{"compound": "zinc germanium nitride", "space_group": "#160", "experimental value": "ZnGeN2 (Pna21): band gap 3.42 eV (powder)", "method": "PBE0", "computed E_gap [eV]": 1.0}
{"compound": "stannous fluoride", "space_group": "#225", "system": "in the unit cell of PbF2", "method": "LDA", "computed E_gap [eV]": 3.2}
{"compound": "Li6PAs", "space_group": "#187", "system": "+1.5% (10-10) biaxial strain", "method": "HSE06@PBE", "computed E_gap [eV]": 1.3}
{"compound": "wurtzite CdTe", "space_group": "P63mc", "experimental value": "CdTe (hexagonal, P63mc): optical gap 1.41 eV (SILAR-grown polycrystalline film, 272 nm thick, grain size about 22 nm)", "method": "GW (G0W0 from PBE)", "computed E_gap [eV]": 1.4}